Computed values

According to DFT-PBEsol, La2YLuO6 (P3m1) (-2% biaxial strain in the (0001) plane) (remark: doubtful) has a directional harmonic mean hole mass ⟨1/mh*⟩⁻¹ of 1.504 m_0.
According to DFT-PBEsol, CuPt-ordered In₂AsSb (R3m) (-0.75% biaxial strain parallel to (10-10)) (remark: doubtful) has a density of states within about 0.2 eV of the Fermi energy of 0.034 states/eV per atom.
According to revPBE, BaFe2S3 (Cmcm) (+1.5% uniaxial strain along [100]) (remark: doubtful) has a density of states within about 0.4 eV of the Fermi energy of 0.667 states/eV per atom.
According to DFT-PBE, HfTa₄NbC₆ (P3m1) (uniaxial strain ε = +2.4% along [11-20]) has a density of states within about 0.4 eV of the Fermi energy of 0.306 states/eV per atom.
According to SevenNet-0 (machine-learned potential), epsilon-FeSi (P2₁3) (uniaxial strain ε = -1.5% along [111]) (remark: without LO-TO splitting) has a maximum zone-center phonon frequency (no LO-TO splitting) of 410 cm⁻¹. Experimentally, unstrained FeSi (cubic B20, P213) has a highest zone-centre phonon of 436 cm⁻¹ (Raman scattering).
At the PBE+D3(BJ) level, Bi₂S₃ (R-3m) (uniaxial strain ε = +2% along [11-20]) shows a strain-induced change in total energy of 2.095 meV per atom and a uniaxial stress σ (positive in tension) of 1.377 GPa.
At the DFT-PBE level, Mo (P6₃/mmc) shows a volume of 16.1 Å^3/atom. Measurements on Mo (Im-3m) find a volume of 15.58 Å³/atom (diffraction).
According to DFT-PBE, Ru3Rh (P-6m2) (-0.5% biaxial strain in the (0001) plane) has a strain component in the direction normal to (0001) of 0.309 %.